DFT results

Q: What does HSE06 give for KLaHf2O6 (space group Amm2)?
A: The calculated band gap is 5.07 eV.

Task: estimate the vdW-DF-C09 result for SnMoS4 (space group P3m1).
Answer: calculated band gap 0.00 eV

Task: estimate the PBE+D3(BJ) result for GaAlO3 (space group Cm).
Answer: calculated band gap 2.95 eV
In experiments on GaAlO3 (alloy, R-3c), the band gap is 6.45 eV (film, XPS energy-loss onset).

Task: estimate the r²SCAN result for Co2Cu2Al (space group Imm2).
Answer: calculated band gap 0.00 eV